Crystal & Symmetry & System & Functional & Remark & Result & experimental value \\
\hline
ordered Hg0.75Zn0.25S0.25Se0.75 & R3m, no. 160 & fixed Cd3ZnSSe3 cell & GGA-PBE & - & mean distance to the nearest neighbour 2.496 Å; mean distance from the Hg site to its 4 nearest neighbours 2.657 Å & - \\
C7Si5 & Cm, no. 8 & - & GGA-PBEsol & - & formation energy 0.4 eV/atom & - \\
Ge3Si7VW4 & Cm, no. 8 & biaxial ε∥ = -3.6%, (100) plane & GGA-PBE & - & density of states within about 0.4 eV of the Fermi level 0.229 states/eV per atom & - \\
InGaSSe & P3m1 & +4.5% biaxial strain in the (0001) plane & DFT-LDA & - & calculated band gap 0.2 eV & - \\
Hf2NbO8Zr & P-4m2, no. 115 & - & SevenNet-l3i5 (machine-learned potential) & without LO-TO splitting & highest zone-center phonon frequency 645 cm-1 & - \\
InS (indium monosulfide) & P6_3/mmc, no. 194 & - & DFT-LDA & - & volume 25 Å³/atom & InS (Pnnm): volume = 23.29 Å³/atom (diffraction) \\
CaCdGeSe3 & P-6 & - & GGA-PBE & - & calculated band gap 0.0 eV & - \\
ordered RbCl0.6Br0.4 & Immm, no. 71 & - & GGA-PBEsol & - & volume 37 Å³/atom & - \\
BIn2N4Y & Cm, no. 8 & at p = 6 GPa & GGA-PBEsol & - & calculated band gap 1.1 eV & - \\
ordered Ba0.25Ca0.75O & C2/m, no. 12 & biaxial ε∥ = -1.5%, (010) plane & PET-OMat-S (machine-learned potential) & - & energy relative to the unstrained cell 3.882 meV/atom; mean in-plane stress, positive in tension -2.641 GPa & - \\
Ba3Cr2O8 (barium chromate(V)) & R-3m, no. 166 & - & GGA-PBE & - & calculated band gap 0.0 eV & - \\
ordered GeSe0.75Te0.25 & Pm, no. 6 & - & rev-vdW-DF2 & - & hole mass (harmonic mean over directions) 0.338 m_e; shear modulus (Hill average) 15.59 GPa; Young's modulus (Hill average) 39.34 GPa; Poisson's ratio (Hill average) 0.262 & - \\
C2TaZr & P2/m, no. 10 & - & PBE+rVV10L & doubtful: it includes the strain energy of another functional's geometry & formation energy -0.8 eV/atom & - \\
ThB12 (thorium dodecaboride) & Fm-3m, no. 225 & at p = 5 GPa & SevenNet-l3i5 (machine-learned potential) & without LO-TO splitting & highest zone-center phonon frequency 943 cm-1 & - \\
Ag2MnSn & Fm-3m & - & PET-OMat-S (machine-learned potential) & - & formation energy 0.1 eV/atom & - \\
cubic lithium iodide & - & at p = 1 GPa & r²SCAN & - & volume 26 Å³/atom & LiI (Fm-3m) at ambient pressure: volume = 27.00 Å³/atom (diffraction) \\
PtFe & Pm-3m & at 7.5 GPa & GGA-PBE & - & net magnetic moment 1.7 μB/atom & PtFe (L1_0, P4/mmm) at ambient pressure: saturation moment per atom = 1.7 μB (approximate value, magnetometry) \\
Al4C2Si & R3m & - & PET-MAD-S 1.6 (machine-learned potential) & - & bulk modulus 103 GPa & - \\
MgNiO6Ti2 & R3, no. 146 & - & PBEsol+U & - & hole mass (harmonic mean over directions) 1.808 m_e; largest spin moment on one atom 1.742 μB & - \\
rock-salt strontia & Fm-3m, no. 225 & - & r2SCAN+D3(BJ) & - & shear modulus (Hill average) 61.49 GPa; Young's modulus (Hill average) 152.1 GPa; elastic constant C11 194.2 GPa; elastic constant C12 47.56 GPa; elastic constant C44 54.65 GPa & shear modulus = 58.1 GPa (298 K), Young's modulus = 142.3 GPa (300 K, Hill average of single-crystal elastic constants), C11 = 170 GPa (rocksalt), C12 = 47 GPa, C44 = 59 GPa (rock salt, single crystal) \\
LiOH (lithium hydroxide) & P4/nmm, no. 129 & biaxial ε∥ = -2%, (001) plane & r2SCAN+D3(BJ) & - & mean electron effective mass 0.70 m_e & - \\
GaHg2Ni3 & P4/mmm, no. 123 & - & GGA-PBEsol & - & volume 14 Å³/atom & - \\
GaIn2Se3 & C2/m, no. 12 & - & PET-OMat-S+D3(BJ) (machine-learned potential) & - & volume 25 Å³/atom & - \\
GeNi3Pd3Si2 & P-6, no. 174 & at p = 12 GPa & GGA-PBEsol & - & volume 12 Å³/atom & - \\
ordered Sn0.25Si0.75O2 & C2/m, no. 12 & -2% uniaxial deformation along [010] & rigid-ion Morse (force field) & - & volume 9 Å³/atom & - \\
Fe9Co7 & Pm-3m & -0.8% uniaxial strain along [110] & MACE-MPA-0 (machine-learned potential) & - & volume 12 Å³/atom & - \\
MgCdTe2 & R3m & +0.75% biaxial strain in the (0001) plane & GGA-PBEsol & - & hole mass (harmonic mean over directions) 0.247 m_e; energy relative to the unstrained cell 0.705 meV/atom; mean in-plane stress, positive in tension 0.503 GPa & - \\
CaF2 & Fm-3m & +1% biaxial strain in the (001) plane, other dimensions held & PET-MAD-S 1.6+D3(BJ) (machine-learned potential) & - & energy relative to the unstrained cell 1.654 meV/atom; mean in-plane stress, positive in tension 1.973 GPa & - \\
GaIn4N2Sb3 & Imm2, no. 44 & - & PET-MAD-S 1.6 (machine-learned potential) & without LO-TO splitting & highest zone-center phonon frequency 569 cm-1 & - \\
SiC (silicon carbide) & P6_3/mmc, no. 194 & - & PW91 & - & density of states within about 0.2 eV of the Fermi level 0.125 states/eV per atom; energy relative to the P3m1 structure 828.9 meV/atom & - \\
Hf3NbSe8 & C2/m & - & vdW-DF-cx & doubtful & density of states within about 0.4 eV of the Fermi level 0.330 states/eV per atom & - \\
HfO6PbTi2 & R32, no. 155 & - & GGA-PBE & - & formation energy -2.5 eV/atom & - \\